DFT results

At the HSE06 level, substitutional Pb on the Sb site in IrSbTe (space group P2₁3, no. 198) (substituted fraction x = 1/8) shows a calculated largest eigenvalue gap in the neighborhood of the Fermi level of 1.070 eV and a calculated HOMO-LUMO energy gap ΔE_HL of 0.000 eV.

When InSb (F-43m) is measured, the band gap is 0.17 eV (sphalerite, 300 K, direct). At the HISS level, InSb shows a calculated largest eigenvalue gap in the neighborhood of the Fermi level of 0.718 eV and a calculated HOMO-LUMO energy gap ΔE_HL of 0.718 eV.

According to r2SCAN+rVV10, Si₅Sn₂ (space group C2/m, no. 12) has a calculated largest eigenvalue gap in the neighborhood of the Fermi level of 0.253 eV and a calculated HOMO-LUMO energy gap ΔE_HL of 0.253 eV.

Experiment gives undoped BaO3Ti (tetragonal perovskite) a band gap of 3.2 eV (approximate value). According to AM05, substitutional In on the Ti site in orthorhombic perovskite BaO₃Ti (substituted fraction x = 1/8) (remark: doubtful: the moment doesn't fit the electron count, so bands are partly filled on this k-mesh) has a calculated largest eigenvalue gap in the neighborhood of the Fermi level of 2.482 eV and a calculated HOMO-LUMO energy gap ΔE_HL of 0.000 eV.

According to optPBE-vdW, the neutral F self-interstitial in CrF₆InSc (space group C2, no. 5) (periodic cell with 27 atoms) (remark: doubtful) has a calculated largest eigenvalue gap in the neighborhood of the Fermi level of 0.818 eV.

As measured, undoped Ni2Mo3O8 (polar hexagonal A2Mo3O8 (kamiokite type), P63mc) has a band gap of 1.7 eV (single crystal, optical transmittance). According to HSE06, Au substituting for Ni (6-fold site) in Ni2Mo3O8 (space group P63mc) (1 in 4) (remark: doubtful: the moment doesn't fit the electron count, so bands are partly filled on this k-mesh) has a calculated largest eigenvalue gap in the neighborhood of the Fermi level of 0.757 eV, a calculated HOMO-LUMO energy gap ΔE_HL of 0.000 eV, a net magnetic moment of the simulation cell (spin only) of 6.778 Bohr magnetons and a maximum spin magnetic moment on a single atom of 1.751 Bohr magnetons.

In experiments on LaNbO4 (C2/c), the band gap is 4.35 eV (monoclinic fergusonite, powder, UV-vis diffuse reflectance). According to HSE12s, fergusonite LaNbO₄ (space group C2/c, no. 15) has a calculated largest eigenvalue gap in the neighborhood of the Fermi level of 5.410 eV and a calculated HOMO-LUMO energy gap ΔE_HL of 5.410 eV.

According to r2SCAN, neutral antisite Ga on the Al sublattice (site 3 of 7) in Al₇As₄GaSb₄ (space group R3m, no. 160) (periodic cell with 48 atoms) has a calculated largest eigenvalue gap in the neighborhood of the Fermi level of 0.879 eV and a calculated HOMO-LUMO energy gap ΔE_HL of 0.879 eV.

At the r2SCAN level, a neutral La vacancy in LaCuO3 (space group P21/c) (40-atom cell) shows a calculated largest eigenvalue gap in the neighborhood of the Fermi level of 0.331 eV and a calculated HOMO-LUMO energy gap ΔE_HL of 0.167 eV.

According to HSE06, a neutral F monovacancy in AlCsF₆Hg (space group P312, no. 149) (periodic cell with 27 atoms) has a calculated largest eigenvalue gap in the neighborhood of the Fermi level of 2.695 eV, a calculated HOMO-LUMO energy gap ΔE_HL of 1.563 eV, a net magnetic moment of the simulation cell (spin only) of 1 Bohr magnetons and a maximum spin magnetic moment on a single atom of 0.321 Bohr magnetons.

According to PBEsol, substitutional vanadium on the Si site in orthorhombic Ba₂O₄Si (substituted fraction x = 1/4) has a calculated largest eigenvalue gap in the neighborhood of the Fermi level of 3.452 eV and a calculated HOMO-LUMO energy gap ΔE_HL of 0.101 eV.

Experimentally, O3ScY (phase not stated) has a band gap of 5.8 eV (film, co-sputtered on Ge). At the HSE06 level, substitutional Ti on the Sc site (site 2 of 2) in O₃ScY (space group R3, no. 146) (substituted fraction x = 1/8) shows a calculated largest eigenvalue gap in the neighborhood of the Fermi level of 3.172 eV, a calculated HOMO-LUMO energy gap ΔE_HL of 2.711 eV, a net magnetic moment of the simulation cell (spin only) of 1 Bohr magnetons and a maximum spin magnetic moment on a single atom of 0.739 Bohr magnetons.

According to r2SCAN, MgCd3Se2Te2 (space group P3m1) has a calculated largest eigenvalue gap in the neighborhood of the Fermi level of 0.789 eV and a calculated HOMO-LUMO energy gap ΔE_HL of 0.789 eV.

According to CAM-B3LYP, Zr substituting for Hf in SrCaHf2O6 (space group Imm2) (1 in 6) has a calculated largest eigenvalue gap in the neighborhood of the Fermi level of 8.846 eV and a calculated HOMO-LUMO energy gap ΔE_HL of 8.846 eV.

According to LDA, Al₄As₃GaP₂ (space group Cm, no. 8) has a calculated largest eigenvalue gap in the neighborhood of the Fermi level of 1.345 eV and a calculated HOMO-LUMO energy gap ΔE_HL of 1.345 eV.

At the r2SCAN-L level, CaF₈Zn₃ (space group Cm, no. 8) shows a calculated largest eigenvalue gap in the neighborhood of the Fermi level of 4.159 eV and a calculated HOMO-LUMO energy gap ΔE_HL of 4.159 eV.